Calculated properties

Task: estimate the HSE06 result for the (110) surface of SrBiF5 (space group C2/c) (8.4 Å film).
Answer: valence band maximum below the vacuum level 8.03 eV

Q: What does PET-MAD-S 1.6 (machine-learned potential) give for a neutral missing Ag atom (V$_{\mathrm{Ag}}$) in Sc$_4$AuAg$_2$In (space group R$\bar{3}$m, No. 166) (32-atom supercell, elemental reference states)?
A: The formation energy is 1.04 eV.

Task: estimate the r2SCAN+rVV10 result for a neutral H interstitial (H$_{\mathrm{i}}$) in ordered TiW$_{0.5}$Mo$_{0.5}$S$_4$ (space group Imm2, No. 44) (24-atom supercell, elemental reference states) (remark: doubtful: it includes the strain energy of another functional's geometry).
Answer: formation energy 0.07 eV

As measured, LaSF (P4/nmm) has a band gap of 2.71 eV (powder, diffuse reflectance).
Q: What does r2SCAN+D3(BJ)-ATM give for LaSF (space group P4/nmm)?
A: The calculated max. energy gap near E$_F$ is 1.851 eV and the calculated HOMO-LUMO gap is 1.851 eV.

Q: What does HISS give for Mg-site Cu (Cu$_{\mathrm{Mg}}$) in MgTi$_3$C (space group Pm$\bar{3}$m, No. 221) (1/7 substitution)?
A: The density of states within about 0.4 eV of the Fermi energy is 0.396 states/eV per atom.

Q: What does PBEsol give for WPt8 (space group I4/mmm)?
A: The density of states within about 0.4 eV of the Fermi energy is 0.831 states/eV per atom.

Q: What does HISS give for Bi$_3$InTe$_6$ (space group Cmc2$_1$, No. 36)?
A: The calculated energy gap is 0.78 eV.

Q: What does r2SCAN give for Ir-site Fe (Fe$_{\mathrm{Ir}}$) (site 2 of 2) in VCrIr$_6$ (space group P$\bar{6}$m2, No. 187) (1/18 substitution)?
A: The a-axis lattice constant is 5.388 Å, the length of lattice vector c is 4.284 Å, the ⟨d$_{NN}$⟩ (dopant site, 12-fold coordination) is 2.642 Å and the relative change in volume per atom is -1.140 %.

Q: What does PBEsol give for MnCuPt8Pd6 (space group Cmmm)?
A: The net magnetic moment μ is 0.28 μB per atom.

Q: What does HSE06 give for BaLaTe$_2$ (space group P6$_3$/mmc, No. 194)?
A: The density of states within about 0.4 eV of the Fermi energy is 0.397 states/eV per atom.

Task: estimate the PBEsol result for a neutral O interstitial in HfZr4C5 (space group C2/m) (30-atom cell).
Answer: density of states within about 0.4 eV of the Fermi energy 0.177 states/eV per atom

Q: What does PBEsol give for a neutral Hf vacancy (7-fold site) in Hf5CuSb3 (space group P63/mcm) (36-atom cell)?
A: The density of states within about 0.4 eV of the Fermi energy is 0.576 states/eV per atom.